Computed values

When MoCo (R-3m, #166) is calculated with DFT-PBE (remark: not the ground state), the total magnetic moment per atom is 0.27 μB per atom.
When KLiSe (P4/nmm, #129) (-0.8% uniaxial deformation along [100]) is calculated with GW (G0W0@PBE), the theoretical smallest valence-to-conduction band gap at the same k-point is 4.263 eV.
When ScZnInO4 (R3m) (-0.8% uniaxial strain along [11-20]) is calculated with SevenNet-l3i5+D3(BJ) (machine-learned potential), the softest optical mode frequency at q = 0 (negative if unstable) is 76.87 1/cm.
When Cd3B2Sn3C2 (P-6m2, #187) is calculated with SCAN (remark: doubtful: it includes the strain energy of another functional's geometry), the formation energy is 0.98 eV per atom.
We ran DFT-PBE on W2MoO9 (P4/mmm) (at 1.5 GPa) and found that its a-axis length is 3.821 Å, its lattice constant c is 11.46 Å, its volumetric mass density is 6.028 g cm⁻³, its mean nearest-neighbour (NN) spacing is 1.909 Å, its shortest W nearest-neighbour distance is 1.911 Å and its distance from W to its farthest first-shell neighbor is 1.915 Å.
When Sb2CoFeO6 (R3, #146) is calculated with DFT-PBEsol (remark: doubtful: the gap is so narrow that the bands may be inverted), the average electron effective mass is 3.49 m_e.
When Hf2Zr2CN2 (R3m, #160) ((0001) plane strained biaxially by +1.5%, remaining dimensions unchanged) is calculated with DFT-PBEsol, the DOS within ~0.2 eV of EF is 0.447 states/eV per atom, the strain-induced change in total energy is 8.766 meV/atom and the mean biaxial stress (tension positive) is 6.773 GPa.
When ordered In0.25Ga0.75Sb (Amm2, #38) is calculated with DFT (r2SCAN), the formation energy is -0.22 eV per atom.
We ran optB86b-vdW on Co2NiPt2CuAl6 (Pmm2, #25) (+2.4% uniaxial deformation along [001]) and found that its theoretical bandgap energy is 0.00 eV.
When thortveitite-type In2Ge2O7 is calculated with DFT (LDA), the formation energy is -1.84 eV per atom.
In the lab, unstrained SiC (15R, R3m) shows an electron mass of 1 m_e. We ran GFN1-xTB (tight binding) on 15R-SiC (biaxially strained by -1% in the (0001) plane) and found that its average electron effective mass is 0.55 m_e.
When unstrained La2O3 (P-3m1) is measured, the band gap is 5.4 eV. We ran PBE+D3 on hexagonal La2O3 (-1% uniaxial deformation along [1-100]) and found that its theoretical bandgap energy is 3.84 eV.
When HgCdSSe (Pmm2) is calculated with revPBE, the Voigt–Reuss–Hill shear modulus is 13.58 GPa, the Young's modulus (Voigt–Reuss–Hill average) is 37.01 GPa, the Hill-averaged Poisson ratio is 0.362, the vL (polycrystal) is 3.240 km s⁻¹, the aggregate shear-wave velocity VS is 1.506 km s⁻¹ and the Debye temperature from elastic constants is 163.6 K.
When Ge2Sb2SeSTe3 (Cm, #8) (pressure: 4 GPa) is calculated with DFT (r2SCAN), the volume per atom is 26.8 Å^3/atom.
When SrAl2TiO6 (R32, #155) is calculated with hybrid DFT (HSE06), the theoretical smallest valence-to-conduction band gap at the same k-point is 3.220 eV.
We ran vdW-DF-C09 on Mn3CuAu2Sn2 (Amm2, #38) and found that its total magnetic moment per atom is 1.18 μB per atom.
We ran PET-OMat-S (machine-learned potential) on CoPd (R-3m, #166) (uniaxially strained by +2.25% along [0001], zero transverse strain) and found that its strain-induced change in total energy is 6.187 meV/atom and its uniaxial stress σ (positive in tension) is 6.436 GPa.
We ran DFT (LDA) on Li2NiIn (F-43m, #216) (biaxially strained by +1.2% in the (111) plane) and found that its volume per atom is 14.0 Å^3/atom.
In the lab, unstrained TiN (Fm-3m) shows a volume of 9.49 Å³/atom (diffraction). When rocksalt TiN (-1% uniaxial deformation along [001]) is calculated with DFT-PBEsol, the volume per atom is 9.2 Å^3/atom.
When TlInSb2 (P4/mmm, #123) is calculated with DFT-PBEsol, the DOS within ~0.2 eV of EF is 0.480 states/eV per atom and the avg. Fermi velocity vF is 8.390 10⁵ m/s.
We ran SCAN on Ti3Co3Ge2Si (P-62m, #189) (biaxially strained by +1% in the (0001) plane) and found that its DOS spin polarization near EF is -19.32 % and its max. atomic spin moment ms is 1.153 μB.
When ordered Sn0.2Si0.8 (Cm, #8) (biaxially strained by -0.5% in the (010) plane) is calculated with HSE06@PBE, the theoretical smallest valence-to-conduction band gap at the same k-point is 1.058 eV.
When K4ZrCO6 (Imm2) is calculated with CHGNet 0.3.0 (machine-learned potential), the volume per atom is 18.6 Å^3/atom.
When Hf2CSi (Pmm2, #25) is calculated with DFT (LDA), the DOS within ~0.2 eV of EF is 0.399 states/eV per atom and the avg. Fermi velocity vF is 2.816 10⁵ m/s.